Simulation summary

| Crystal | Symmetry | System | expt. | Theory | Remark | Highest Γ-point phonon frequency [cm^-1] |
|---|---|---|---|---|---|---|
| rocksalt BaSe | - | under an applied pressure of 1.5 GPa | BaSe (Fm-3m) at ambient pressure: highest zone-centre phonon = 100 cm⁻¹ (infrared reflection TO mode) | PET-OMat-S (machine-learned potential) | without LO-TO splitting | 108 |
| half-Heusler CoZrAs | - | - | - | r2SCAN | without LO-TO splitting | 253 |
| L12 Ag3Mg | - | under biaxial strain of +1% in the (001) plane | - | optB88-vdW | without LO-TO splitting | 214 |
| hcp Mg | P6_3/mmc | under biaxial strain of +3% in the (10-10) plane | unstrained Mg (hcp, P63/mmc): highest zone-centre phonon = 241 cm⁻¹ (290 K, Γ3+ mode, from force-constant fit to measured phonon data) | MEAM (force field) | without LO-TO splitting | 220 |